Crystal; Space group; Case; measured; Theory; Remark; Result
ordered CaMgSi1.5Ge1.5; Pm; -; -; OFR2; doubtful: it includes the strain energy of another functional's geometry; formation energy from the elements -0.19 eV atom⁻¹
Ru-Cu-Al compound RuCuAl2; Cmmm; -; -; HSE06; -; calculated band gap Eg 0.00 eV
SrCaNBr; R-3m; -; -; r²SCAN; -; mean atomic volume 22.4 Å3/atom
MgGe2I6; C2/m; -; -; rVV10; without LO-TO splitting; highest optical phonon frequency at Γ 214 cm-1
In5P2AsNSb; Cm; -; -; BLYP; -; DOS within ~0.4 eV of EF 0.081 states/eV per atom
ordered GaP0.25As0.75; Amm2; -; -; LDA; -; mean atomic volume 21.6 Å3/atom
cesium sodium selenide CsNaSe; P4/nmm; -; volume 33.56 Å³/atom (diffraction); LDA; -; mean atomic volume 30.6 Å3/atom
indium gallium nitride In2GaN3; P-3m1; external pressure of 20 GPa; -; PBEsol; -; mean atomic volume 10.6 Å3/atom
Zn3In3As2PTe3; Cm; -; -; HSE06; -; "theoretical density 5.404 g/cm^3; mean distance to the closest neighbouring atom 2.516 Å; unit cell dimension a 7.453 Å; unit cell dimension b 12.91 Å; c 7.477 Å; β (conventional cell) 109.4 deg"
MgLaPd2Ge; I-4m2; -; -; rev-vdW-DF2; -; mean atomic volume 20.9 Å3/atom
ordered Sr0.5Ca0.5GeTe0.5S1.5; Pm; -; -; r2SCAN+rVV10; -; formation energy from the elements -1.19 eV atom⁻¹
LaNi2Si; Pmmn; -; -; HSE06; -; calculated band gap Eg 0.00 eV
Ni-Cu-Al compound NiCuAl2; Fm-3m; -; -; LDA; -; formation energy from the elements -0.48 eV atom⁻¹
ordered Ba0.5Sr0.5Ga2O4; P-31m; -; -; r2SCAN+D3(BJ)-ATM; -; mean atomic volume 14.5 Å3/atom
In6BAs7; R3m; -; -; HSE06; -; calculated band gap Eg 0.00 eV
Ag-In compound Ag6In; C2/m; -; -; r²SCAN; -; formation energy from the elements -0.03 eV atom⁻¹
Ru3Zn; Pmmm; -; -; HSE06; -; mean atomic volume 13.3 Å3/atom
cobalt rhodium silicide CoRhSi4; P4/mmm; -; -; PBEsol; -; mean atomic volume 13.6 Å3/atom
Li-Ca-Ru-Ga compound LiCaRuGa3; R3m; +0.75% (0001) biaxial strain; -; PET-OMAD-S (machine-learned potential); -; mean atomic volume 17.3 Å3/atom
Ta-Pd compound Ta2Pd; P4/nmm; -; -; r2SCAN+D3(BJ); -; formation energy from the elements -0.27 eV atom⁻¹
L12 Ni3Si; -; -; a = 3.5 Å (L1_2), density 7.87 g/cm³ (cubic, calculated from X-ray lattice constants); r²SCAN; -; "unit cell dimension a 3.465 Å; theoretical density 8.153 g/cm^3; mean distance to the closest neighbouring atom 2.450 Å; smallest first-neighbour distance of silicon 2.450 Å; largest Si–ligand distance in the first coordination shell 2.450 Å"
actinium scandium tungsten oxide AcScWO6; P312; -; -; HSE12+SOC; -; calculated band gap Eg 5.16 eV
MgCN2; R-3m; [11-20] axis strained uniaxially by -2%; -; r²SCAN; -; calculated band gap Eg 4.10 eV
CsH2I; Pmmn; +2.4% equibiaxial strain in (001), other strain components zero; -; evGW@r2SCAN; -; calculated band gap Eg 7.86 eV